| crystal | symmetry | system | theory | remark | result | observed |
|---|---|---|---|---|---|---|
| BiSbSeTe2 | R3m, rhombohedral | 2D sheet, 1 layer | rSCAN | doubtful | electron affinity 4.38 eV | - |
| GaSi11N16 | Pm, monoclinic | - | GGA-PBE | doubtful: the moment doesn't fit the electron count, so bands are partly filled on this k-mesh | largest spin moment on one atom 0.145 μB | - |
| Hf3CN2 | P-3m1 | - | PET-OMat-S (machine-learned potential) | - | elastic constant C44 171.9 GPa | - |
| Cu3Sn | P63/mmc | - | BLYP | - | theoretical band gap 0.00 eV | Cu3Sn (phase not stated): band gap 0 eV (a metal, no gap) |
| B20 RhSi | P213 | (001) surface, 4.7 Å film | GGA-PBE | - | surface energy 1.35 J/m2 | - |
| RuRh | R-3m, rhombohedral | (11-20) slab, 6.7 Å film | GGA-PBE | - | surface energy 2.76 J/m2 | - |
| Ga4Al2P3SbAs2 | Cm | - | GGA-PBEsol | doubtful: it includes the strain energy of another functional's geometry | energy of mixing from Ga4Al2P3As3 and Ga4Al2P3Sb3 in the Cm structure 1.004 meV/atom | - |
| Ga2Al2Se3S3 | Cm | - | PET-OMAD-S (machine-learned potential) | - | bulk modulus 60 GPa | - |
| ceria (CeO2) | - | (111) slab, 6.3 Å film | PBE+D3(BJ) | - | ionization energy 6.25 eV | CeO2 (Fm-3m): ionisation energy 7.7 eV (film, (111) face, photoelectron spectroscopy) |
| Ni2ZnGa | P4/mmm, tetragonal | - | SevenNet-0 (machine-learned potential) | doubtful: it relaxed to a cell whose proportions differ from the given one's by over 8% | volume 12.3 Å³/atom | - |
| lutetium tantalate | C2/m, monoclinic | - | HSEsol | - | theoretical band gap 5.29 eV | - |
| TiSnO4 | Cmmm, orthorhombic | (010) slab, 10.0 Å film | GGA-PBEsol | - | surface energy 0.88 J/m2 | - |
| Ga3Sb2As | Imm2, orthorhombic | neutral Sb interstitial (Sb_{i}), 30-atom cell, from the pure elements | GGA-PBE | doubtful: it includes the strain energy of another functional's geometry | formation energy 3.76 eV | - |
| TaNbN | P4/nmm | (100) surface, 6.3 Å film | GGA-PBEsol | doubtful: it includes the strain energy of another functional's geometry | surface energy 2.68 J/m2 | - |
| In3Ga4P5As2 | Cm, monoclinic | neutral antisite As on the Ga sublattice (As_{Ga}) (site 2 of 4), 28-atom cell, from the pure elements | PET-MAD-S 1.6 (machine-learned potential) | - | formation energy 2.28 eV | - |
| ordered In0.6Al0.4P0.6As0.4 | R3m, rhombohedral | (11-20) slab, 8.3 Å film | LDA | - | ionization energy 5.42 eV | - |
| Mg4In8SbAs3 | Cm | - | PET-OMat-S (machine-learned potential) | - | shear modulus (Hill average) 7.03 GPa; Young's modulus (Hill average) 19.62 GPa; highest zone-centre vibration of the computed cell 252.2 cm⁻¹ | - |
| bismuth bromide | - | 2D sheet | HSEsol | - | theoretical widest gap near the Fermi level 3.722 eV; theoretical gap between filled and empty levels 3.722 eV | - |
| tetragonal zirconia | - | (100) slab, 7.2 Å film | GGA-PBE | doubtful: it includes the strain energy of another functional's geometry | surface energy 0.89 J/m2 | ZrO2 (tetragonal, P42/nmc): mean surface energy 0.9 J/m² (powder, nanostructure, surface enthalpy, nanocrystalline, area from XRD crystallite size, oxide melt solution calorimetry) |
| BaPbCaWO6 | I-4, tetragonal | - | GGA-PBEsol | - | hole mass (harmonic mean over directions) 1.333 m_e; highest zone-centre vibration of the computed cell 806.9 cm⁻¹ | - |
| HfSSe | C2/m, monoclinic | 2D sheet, 1 layer | r²SCAN+rVV10 | - | ionization energy 6.19 eV | - |
| Ga2TeSe | P-3m1 | sheet, 2 layers | HSE06@PBE | - | theoretical band gap 1.69 eV | GaTe0.5Se0.5 (alloy, monoclinic, C2/m): band gap 1.8 eV (nanostructure, photoluminescence) |
| TiIrSi2 | P21/m, monoclinic | - | GGA-PBE | - | density of states within about 0.2 eV of the Fermi level 0.563 states/eV per atom | - |
| WMoN | I41md | B substituting for N, 25% B | LDA | - | density of states within about 0.4 eV of the Fermi level 0.483 states/eV per atom | - |
| InGaAlAs3 | Pmm2 | neutral In vacancy (site 1 of 2), 24-atom cell, from the pure elements | r²SCAN | doubtful: it includes the strain energy of another functional's geometry | formation energy 3.61 eV | - |
| Li4SrN2 | I41/amd, tetragonal | (110) slab, 6.7 Å film | GGA-PBEsol | - | mean distance to the nearest neighbour 1.975 Å; distance between the film's outermost nuclei 5.588 Å; shortest distance between two atoms 1.819 Å | - |
| ordered MnS0.5Se0.5 | P3m1, trigonal | (11-20) slab, 6.0 Å film | vdW-DF2 | not the ground state | net magnetic moment 2.16 μB/atom | - |
| ordered SrHf0.5Ti0.5O3 | P4mm, tetragonal | - | SevenNet-l3i5 (machine-learned potential) | - | volume 13.4 Å³/atom | - |
| indium monotelluride | C2/m, monoclinic | (110) slab, 8.3 Å film | GGA-PBEsol | - | surface energy 0.22 J/m2 | - |
| galena (PbS) | Fm-3m | (110) surface, 8.3 Å film | HSEsol | - | electron affinity 3.20 eV | PbS (Fm-3m): electron affinity 4.6 eV (300 K) |
| rock-salt titanium nitride | - | (001) slab, 6.3 Å film | GGA-PBE | - | work function 2.92 eV | TiN (Fm-3m): work function 4.7 eV |
| GaAl5Sb6 | P3m1, trigonal | neutral antisite Al on the Sb sublattice (Al_{Sb}) (site 1 of 6), 48-atom cell, from the pure elements | PET-OMat-S+D3(BJ) (machine-learned potential) | - | formation energy 2.35 eV | - |